Calculated properties

BaRh [Cmcm] was studied in r²SCAN+rVV10, where its volume equals 29.6 Å³ per atom.

Within r²SCAN+U, Co2(CO3)(OH)2 [P21/c] is found to have a volume of 8.9 Å³ per atom.

Zn2Zr4O [C2/m] was studied in r2SCAN, where its volume equals 17.6 Å³ per atom.

Within r²SCAN+rVV10, Zr3AsTe3 [R3m] is found to have a volume of 26.0 Å³ per atom.

Ir7Tm4Ge6 [Im-3m] was studied in r2SCAN, where its volume equals 16.7 Å³ per atom.

WSi [P4/nmm] was studied in r2SCAN, where its volume equals 14.0 Å³ per atom.

TlEr3N [Pm-3m] was studied in r2SCAN, where its volume equals 21.1 Å³ per atom.

Within r2SCAN, AgCuZnSnTe4 [I-4] is found to have a volume of 30.4 Å³ per atom.

Within r²SCAN+U, ZnCoTe3O8 [C2] is found to have a volume of 14.7 Å³ per atom.

Y3Co4 [C2/m] was studied in r2SCAN, where its volume equals 19.6 Å³ per atom.

Within r2SCAN, β-GaAgO2 is found to have a volume of 13.6 Å³ per atom. Experimentally, GaAgO2 (Pna21) has a volume of 13.59 Å³/atom (293 K, diffraction).

Pb6S5 [C2/m] was studied in optB86b-vdW, where its volume equals 27.5 Å³ per atom.

SmCsO2 [P63/mmc] was studied in r2SCAN, where its volume equals 19.5 Å³ per atom. As measured, it has a volume of 19.49 Å³/atom (diffraction).

Ca2BiF [P21/c] was studied in r2SCAN, where its volume equals 26.3 Å³ per atom.

CaSr2SbO6 [P21/c] was studied in r2SCAN, where its volume equals 14.3 Å³ per atom.

Ag2S [Cmcm] was studied in r2SCAN, where its volume equals 20.4 Å³ per atom. Measurements on Ag2S (P21/c) find a volume of 18.95 Å³/atom (diffraction).